At the DFT-HSE06 level, Al1 As1 O8 Ti2 [C222] shows a net magnetic moment of 0.0 μB per atom.

According to Boltzmann equation in r2SCAN+U, F6 Mg1 Mn1 Ni1 [P$\bar{4}$2$_{1}$m] (temperature: 300) (remark: without scattering by spins) has a mean lattice thermal conductivity in r2SCAN+U at 300 K of 7.30 W/(m K), a lattice thermal conductivity in its worst direction at 300 K by the Boltzmann equation in r2SCAN+U of 6.78 W/(m K) and a ratio of the best direction's lattice thermal conductivity to the worst's at 300 K by the Boltzmann equation in r2SCAN+U of 1.24.

According to DFT-r2SCAN, the (331) half-Heusler HfPtGe surface [F$\bar{4}$3m] (remark: may be polar) has a surface energy of 2.1 J/m².

At the revTPSS level, Zr6ReOs2 [I4/mmm] shows a formation energy of -0.3 eV per atom.

At the DFT-r2SCAN level, AlB2-type tantalum diboride [P6/mmm] shows a volume of 9 Å³ per atom. As measured, it has a volume of 8.98 Å³/atom (diffraction).

According to DFT-r2SCAN, Ti2WB4 [Imm2] has a density of 8.06 g/cm³, an energy above competing phases of 23 meV/atom, a cohesive energy of 6.95 eV/atom and a states at Fermi level of 0.11 per eV per atom.

According to DFT-HSE06, B1 Na3 Se3 [C2/c] has a volume of 24 Å³ per atom.

At the Meep, on r2SCAN level, Co2Al2Si [P-3m1] shows a contrast of the mask's dense lines of 93.3 % and a mask's difference in best focus between two pitches of 7.7 nm.

At the DFT-r2SCAN level, the (101) Cu2 Si2 Sr1 surface [I4/mmm] shows a surface energy of 1.1 J/m².

At the DFT-HSE06 level, B1 Be22 Cu1 Se24 [P$\bar{4}$2m] shows a net magnetic moment of 0.0 μB per atom.

According to r2SCAN+rVV10, Bi1 Sb1 Sr1 [Cmmm] has a formation energy of -0.8 eV per atom.

According to r2SCAN, an upper bound, Ca1 O4 Zn3 [Pmn2$_{1}$] has a depth of the polar well of 53.9 meV per atom and a barrier to reversing the polarisation of 53.9 meV per atom.

According to DFT-HSE06, ZrSnO4 [Pc] has a calculated least direct gap of 4.89 eV.

At the DFT-r2SCAN level, Pt2Ag [P63/mmc] shows a bulk modulus of 207 GPa.

According to Boltzmann equation in PET-MAD, on a structure that the potential relaxed and DFT didn't, gallium(III) selenide [C2/m] (temperature: 300) has a share of the lattice thermal conductivity that is tunnelling between modes at 300 K by the Boltzmann equation in a learned potential of 2.48 %, a share of the heat-carrying phonons' scattering that is by four-phonon collisions at 300 K by the Boltzmann equation in a learned potential of 9.9 %, a free path beyond which half of the heat is carried at 300 K by the Boltzmann equation in a learned potential of 38.8 nm, a lattice thermal conductivity along a at 300 K by the Boltzmann equation in a learned potential of 3.47 W/(m K), a lattice thermal conductivity along b at 300 K by the Boltzmann equation in a learned potential of 3.34 W/(m K) and a lattice thermal conductivity along c at 300 K by the Boltzmann equation in a learned potential of 0.53 W/(m K). In experiments on Ga2Se3 (defect zinc blende, F-43m), the thermal conductivity is 0.51 W/(m K) (lattice part). In experiments on Ga2Se3 (phase not stated), the thermal conductivity is 0.005 W/(cm K), or 0.5 W/(m K) (298 K, lattice part).

At the r2SCAN+rVV10 level, Rb2TiAl2P4 [P42/mcm] shows a formation energy of -0.8 eV per atom.